Computed values

NaNbCl6, isolated sheet, +1.5% biaxial strain in its plane by PET-OMat-S (machine-learned potential) (remark: without LO-TO splitting) -> highest optical phonon frequency at Γ 385 1/cm
Ag2CoAl (P4/mmm) by r²SCAN (remark: without LO-TO splitting) -> highest optical phonon frequency at Γ 268 1/cm
InGa4AlP6 (R3) by GFN1-xTB (tight binding) (remark: without LO-TO splitting) -> highest optical phonon frequency at Γ 394 1/cm
B2 TiRu (Pm-3m) by r²SCAN (remark: without LO-TO splitting) -> highest optical phonon frequency at Γ 228 1/cm
Sn2GeC (I2_12_12_1) by PET-OMat-S (machine-learned potential) (remark: without LO-TO splitting) -> highest optical phonon frequency at Γ 505 1/cm
HfTiCr2N4 (P2/m) by SevenNet-l3i5 (machine-learned potential) (remark: without LO-TO splitting) -> highest optical phonon frequency at Γ 535 1/cm
LiSnH3 (P4mm) by MACE-MPA-0 (machine-learned potential) (remark: without LO-TO splitting) -> highest optical phonon frequency at Γ 1297 1/cm
rock-salt ZrN (Fm-3m) by PBEsol (remark: without LO-TO splitting) -> highest optical phonon frequency at Γ 503 1/cm
CuAu-I ordered InGaAs2 by LDA (remark: without LO-TO splitting) -> highest optical phonon frequency at Γ 245 1/cm
LiBr, sheet, +1.6% biaxial strain in its plane by PBE+D4 (remark: without LO-TO splitting) -> highest optical phonon frequency at Γ 320 1/cm
Ni2AsSb (P-6m2), at 8 GPa by MACE-MPA-0 (machine-learned potential) (remark: without LO-TO splitting) -> highest optical phonon frequency at Γ 306 1/cm
Ba2Sn2Se3Te3 (Cm) by MACE-MPA-0 (machine-learned potential) (remark: doubtful: it relaxed to a cell whose proportions differ from the given one's by over 8%; without LO-TO splitting) -> highest optical phonon frequency at Γ 204 1/cm
MnFe (P4/mmm), -1.5% biaxial strain in the (100) plane by PET-OMat-S (machine-learned potential) (remark: without LO-TO splitting) -> highest optical phonon frequency at Γ 273 1/cm
InBSb2 (P-4m2) by PBE (remark: without LO-TO splitting) -> highest optical phonon frequency at Γ 471 1/cm
Fe7CoPdNi5 (P4mm) by MACE-MPA-0 (machine-learned potential) (remark: without LO-TO splitting) -> highest optical phonon frequency at Γ 243 1/cm
Ta2AsP (Imm2), +1.5% uniaxial strain along [010] by PBE (remark: without LO-TO splitting) -> highest optical phonon frequency at Γ 376 1/cm
rock salt NbC (Fm-3m) by optB86b-vdW (remark: without LO-TO splitting) -> highest optical phonon frequency at Γ 531 1/cm; vs experiment: zone-centre TO phonon = 17 THz (zone-centre optical mode, TO and LO not distinguished)
CsAuSe (Cmcm), +1.5% biaxial strain in the (001) plane by r²SCAN (remark: without LO-TO splitting) -> highest optical phonon frequency at Γ 229 1/cm
Mg2GeSiN4 (Pc) by PBEsol (remark: without LO-TO splitting) -> highest optical phonon frequency at Γ 874 1/cm
ZrHf2TaSi8 (C222) by PET-OMat-S (machine-learned potential) (remark: without LO-TO splitting) -> highest optical phonon frequency at Γ 377 1/cm
rock salt AlN, +1.6% biaxial strain in the (111) plane by PBE+D4 (remark: without LO-TO splitting) -> highest optical phonon frequency at Γ 446 1/cm; vs experiment: AlN (F-43m): highest zone-centre phonon = 646 cm⁻¹ (film, infrared spectroscopic ellipsometry)
Hf3Ge3N8 (R-3m) by MACE-MPA-0 (machine-learned potential) (remark: without LO-TO splitting) -> highest optical phonon frequency at Γ 731 1/cm
GdGa3O6 (Cm), on the lattice of InGa3O6 by MACE-MPA-0 (machine-learned potential) (remark: without LO-TO splitting) -> highest optical phonon frequency at Γ 778 1/cm
Pb2HfTiO6 (Amm2) by PBEsol (remark: without LO-TO splitting) -> highest optical phonon frequency at Γ 792 1/cm
VWC2 (P-6m2) by SevenNet-l3i5 (machine-learned potential) (remark: without LO-TO splitting) -> highest optical phonon frequency at Γ 600 1/cm
ilmenite NaSbO3 (R-3), +2.4% biaxial strain in the (0001) plane by PBE (remark: without LO-TO splitting) -> highest optical phonon frequency at Γ 602 1/cm
RhCu (Pmma) by PBE (remark: without LO-TO splitting) -> highest optical phonon frequency at Γ 241 1/cm
B3 ZnO by PBE+D3(BJ) (remark: without LO-TO splitting) -> highest optical phonon frequency at Γ 375 1/cm; vs experiment: ZnO (P63mc): highest zone-centre phonon = 551.7 cm⁻¹ (single crystal, 10 K, inelastic neutron scattering)
D022 VAl3 (I4/mmm), +1.2% biaxial strain in the (001) plane by PET-MAD-S 1.6 (machine-learned potential) (remark: without LO-TO splitting) -> highest optical phonon frequency at Γ 382 1/cm
PdNiCuAg (Cm) by EAM (force field) (remark: without LO-TO splitting) -> highest optical phonon frequency at Γ 235 1/cm
PtS2 (P-3m1), +2% biaxial strain in the (0001) plane, other dimensions held by PBE+D3(BJ) (remark: without LO-TO splitting) -> highest optical phonon frequency at Γ 319 1/cm; vs experiment: PtS2 (P-3m1): highest zone-centre phonon = 343 cm⁻¹ (film, Raman)
hcp Pt (P63/mmc) by optB86b-vdW (remark: without LO-TO splitting) -> highest optical phonon frequency at Γ 179 1/cm